First-principles data

| Formula | Space group | System | Functional | Remark | Result | measured |
|---|---|---|---|---|---|---|
| NbTaAl$_{2}$O$_{8}$ | I$\bar{4}$m2 | - | MACE-MPA-0 (machine-learned potential) | - | G$_{VRH}$ 65.10 GPa; E$_{VRH}$ 178.2 GPa; C11 442.1 GPa; C12 115.3 GPa; C13 138.2 GPa; C33 374.9 GPa | - |
| AlGa$_{2}$PAs$_{2}$ | P3m1 | ε$_{biax}$ = -0.75% in the (11$\bar{2}$0) plane | SCAN | - | theoretical bandgap energy 1.36 eV | - |
| PbSi$_{4}$C$_{5}$ | R3m | ε$_{biax}$ = -1.2% in the (0001) plane | RPBE | - | hole effective mass m$_{h}$* harmonically averaged over directions 0.606 m0 | - |
| Nb$_{2}$LiKO$_{6}$ | R3 | - | SevenNet-0+D3(BJ) (machine-learned potential) | - | mean atomic volume 12.6 A^3/atom | - |
| Fe2PtNi | P4/mmm | - | DFT-PBEsol | - | unit-cell edge length a 3.632 Å; unit cell dimension c 3.679 Å; theoretical density 12.51 g/cm^3; avg. NN distance r$_{NN}$ 2.568 Å | - |
| Ga$_{3}$InO$_{6}$ | R3 | ε$_{biax}$ = +1% in the (0001) plane | DFT (LDA) | - | out-of-plane strain ε$_{⊥}$ for the (0001) orientation -0.847 % | - |
| TlSe | P6$_{3}$/mmc | - | DFT-r2SCAN | - | mean atomic volume 33.3 A^3/atom | TlSe (I4/mcm): volume = 28.02 Å³/atom (diffraction) |
| V$_{2}$SiN$_{2}$S$_{2}$ | P$\bar{6}$m2 | - | MACE-MPA-0 (machine-learned potential) | - | C44 50.56 GPa; ν (Hill average) 0.311; longitudinal acoustic velocity (polycrystalline average) 7.388 km s⁻¹; polycrystalline transverse sound velocity 3.866 km s⁻¹; Debye characteristic temperature from elastic data 567.1 K | - |
| vacancy-ordered double perovskite SnCs$_{2}$Cl$_{6}$ | Fm$\bar{3}$m | under an applied pressure of 0.5 GPa | PET-OMAD-S (machine-learned potential) | - | mean atomic volume 29.6 A^3/atom | SnCs2Cl6 (Fm-3m) at ambient pressure: volume = 30.97 Å³/atom (diffraction) |
| MnNBr | Cmmm | at 6 GPa | DFT-PBE | - | mean atomic volume 14.8 A^3/atom | - |
| Ag7AuIn4 | P-6m2 | at 8 GPa | DFT-PBE | - | theoretical bandgap energy 0.00 eV | - |
| cubic perovskite SnPbO$_{3}$ | - | relaxed from Pm-3m | DFT-r2SCAN | - | theoretical min. direct gap 2.851 eV | SnPbO3 (Fd-3m): band gap = 2.8 eV (powder, UV-vis diffuse reflectance) |
| FePd$_{3}$ | Pm$\bar{3}$m | at the lattice parameters of Ni$_{3}$Fe | DFT-PBE | - | C12 530.8 GPa; C44 259.7 GPa; largest on-site spin moment 2.870 Bohr magnetons; ν (Hill average) 0.371; longitudinal acoustic velocity (polycrystalline average) 7.588 km s⁻¹; polycrystalline transverse sound velocity 3.435 km s⁻¹ | unstrained FePd3 (ordered AuCu3 type, Pm-3m): ordered moment = 2.73 μB (for Fe) |
| Co$_{3}$Pd | P$\bar{6}$m2 | - | DFT-PBE | - | theoretical density 9.674 g/cm^3; avg. NN distance r$_{NN}$ 2.492 Å; unit-cell edge length a 2.604 Å; unit cell dimension c 8.278 Å; mean distance between the palladium site and the 12 closest atoms 2.634 Å | - |
| TaAgO$_{3}$ | Pm$\bar{3}$m | - | DFT-PBE | - | mean atomic volume 12.8 A^3/atom | TaAgO3 (R3c): volume = 12.10 Å³/atom (diffraction) |
| Au4CuAgSn6 | P3m1 | +1% uniaxial strain along [0001] | DFT-PBEsol | - | near-Fermi-level density of states (DOS, window half-width ≈ 0.4 eV) 0.343 states/eV per atom; axial stress under uniaxial loading (tensile positive) 1.286 GPa | - |
| L12 Fe3Pt | Pm-3m | -1% biaxial strain in the (001) plane | EAM (force field) | - | total energy per atom referenced to zero strain 0.511 meV atom⁻¹; mean in-plane normal stress in the tension-positive convention -0.760 GPa | - |
| Mg2Pb | Fm-3m | on the lattice of Mg2Sn | DFT-PBEsol | - | bulk modulus 47 GPa | unstrained Mg2Pb (Fm-3m): bulk modulus = 38.6 GPa (Voigt average from measured stiffnesses) |
| hexagonal close-packed Sn | - | relaxed from hcp | TPSS | - | near-Fermi-level density of states (DOS, window half-width ≈ 0.2 eV) 0.527 states/eV per atom; average v$_{F}$ 12.20 10⁵ m/s; energy per atom referenced to the P63/mmc structure -70.68 meV atom⁻¹ | - |
| MoGeO$_{4}$ | I$\bar{4}$m2 | under an applied pressure of 6 GPa | DFT-PBEsol | - | lowest optical phonon frequency at Γ (imaginary shown as negative) 146.7 cm-1 | - |
| Ge2Se3S | - | sheet, on the lattice of Sn2Se3S | DFT-HSE06 | - | ionization potential (IP) 6.81 eV | - |
| SnWO5 | Pmc21 | - | DFT-HSE06 | - | theoretical min. direct gap 3.117 eV | - |
| SnGeSe$_{2}$ | R$\bar{3}$m | ε$_{biax}$ = -1.2% in the (0001) plane | DFT-PBE | - | total energy per atom referenced to zero strain 2.045 meV atom⁻¹; mean in-plane normal stress in the tension-positive convention -1.065 GPa | - |
| TiZrSrBaO$_{6}$ | F$\bar{4}$3m | ε$_{biax}$ = -2% in the (001) plane | rigid-ion Morse (force field) | - | mean atomic volume 13.1 A^3/atom | - |
| Mg$_{6}$SSe$_{4}$Te | P3m1 | - | HSE03 | - | theoretical min. direct gap 2.183 eV | - |
| GeTe | - | sheet, strained +1.5% along both in-plane axes | DFT-PBEsol | - | ionization potential (IP) 4.28 eV | - |
| Pb$_{2}$ScSbO$_{6}$ | P4/mmm | - | DFT-PBE | - | mean atomic volume 13.8 A^3/atom | - |
| Ga$_{3}$PAs$_{2}$ | Pmm2 | ε$_{biax}$ = +1% in the (100) plane | DFT-PBEsol | - | hole effective mass m$_{h}$* harmonically averaged over directions 0.108 m0; total energy per atom referenced to zero strain 1.760 meV atom⁻¹; mean in-plane normal stress in the tension-positive convention 1.508 GPa | - |
| Al$_{2}$Cu$_{3}$Ni$_{3}$ | P$\bar{4}$m2 | - | DFT-PBE | doubtful: it includes the strain energy of another functional's geometry | formation energy per atom -0.33 eV atom⁻¹ | - |
| As$_{2}$GaAlN$_{4}$ | P3m1 | at the lattice parameters of In$_{2}$GaAlN$_{4}$ | DFT-r2SCAN | - | near-Fermi-level density of states (DOS, window half-width ≈ 0.2 eV) 0.242 states/eV per atom | - |
| Zr$_{2}$SrBa$_{3}$O$_{8}$ | Amm2 | +3% uniaxial strain parallel to [001] | rigid-ion Morse (force field) | - | mean atomic volume 17.1 A^3/atom | - |
| InAlN2 | P3m1 | - | HSE06@PBE | - | theoretical min. direct gap 2.155 eV | Al0.5In0.5N (alloy, wurtzite, P63mc): optical gap = 2.56 eV (film, sputtered on sapphire, degenerate n-type 10^20-10^21 cm-3, Burstein-Moss shifted) |